Computed values

formula & space group & method & volume [Å³ per atom] & experiment \\
\hline
K₂LiInAs₂ & Cmce, orthorhombic & r2SCAN+rVV10 & 26 & volume = 26.55 Å³/atom (diffraction) \\
chalcopyrite silver indium sulfide & I4̄2d, tetragonal & r2SCAN+rVV10 & 24 & volume = 24.16 Å³/atom (diffraction) \\
Ti₆In₂O & C2/m, monoclinic & r2SCAN & 16 & - \\
Cs₂Na₄Co₂O₅ & P4₂/mnm, tetragonal & r2SCAN+rVV10 & 16 & - \\
Mn₃Al₉Si & P6₃/mmc, hexagonal & r2SCAN & 14 & - \\
alpha″-Fe₈N & - & r2SCAN & 11 & - \\
Mg₅O₄(OH)₂ & P3̄m1, trigonal & r2SCAN+rVV10 & 9 & - \\
Hf₂(CN₂)N₂ & P3̄m1, trigonal & r2SCAN & 12 & - \\
TiPt8 & I4/mmm & r2SCAN & 15 & volume = 14.96 Å³/atom (diffraction) \\
ScCoSi & Pnma, orthorhombic & r2SCAN & 15 & - \\
Rh3Sn & P63/mmc & r2SCAN & 15 & - \\
BaAl₄Se₇ & Pc, monoclinic & HSE06 & 27 & volume = 25.32 Å³/atom (93 K, diffraction) \\